First-principles data

| Formula | Symmetry | System | Method | Remark | Result | observed |
|---|---|---|---|---|---|---|
| NaFeAlH6 | #149 | neutral oxygen interstitial defect, simulation box of 72 atoms | LDA | - | theoretical largest energy gap near the Fermi level 0.694 eV; theoretical electronic gap between occupied and empty levels 0.000 eV | - |
| LiAg2PSe4 | #121 | - | PBEsol | - | formation energy per atom -0.3 eV per atom | - |
| TiPdSi | #62 | - | PBEsol | - | theoretical electronic gap between occupied and empty levels 0.000 eV | - |
| AgZnBi | #12 | neutral zinc antisite on the bismuth site, simulation box of 24 atoms | PBEsol | - | near-Fermi-level density of states (DOS, window half-width ≈ 0.4 eV) 0.293 states/eV per atom | - |
| Hf2VTe6 | #12 | - | r2SCAN+D3(BJ) | - | unit cell dimension a 17.80 Å; length of lattice vector b 3.853 Å; c lattice constant 8.257 Å; density 7.257 g/cc; mean distance to the closest neighbouring atom 2.814 Å; lattice angle β of the conventional cell 108.6 deg | - |
| Al6S2OSe6 | #44 | - | MACE-MPA-0 (machine-learned potential) | - | formation energy per atom -1.1 eV per atom | - |
| kotulskite (palladium monotelluride) | - | - | r2SCAN | - | atomic volume 22 Å^3/atom | volume = 21.17 Å³/atom (diffraction) |
| MgMn2F6(0001) surface | #148 | film thickness 5.1 Å | PBEsol | - | largest local magnetic moment (spin contribution) 4.366 μ_B | - |
| Ca3Pd2Au | Cmmm | (010) surface, 22.2 Å film | r2SCAN | - | surface formation energy 0.8 J/m^2 | - |
| Ge3S2I2 | #12 | two-dimensional structure, 1-layer-thick film | HISS+SOC | - | ionization potential 5.9 eV | - |
| ScSb5Se3Te6 | #8 | - | r2SCAN | - | directional harmonic mean hole mass ⟨1/m_h*⟩⁻¹ 0.295 m_0 | - |
| LaPt4Ag | #216 | zinc substitutional on silver, 1-in-8 replacement | HSE06 | doubtful: it includes the strain energy of another functional's geometry | energy of substitution -0.6 eV | - |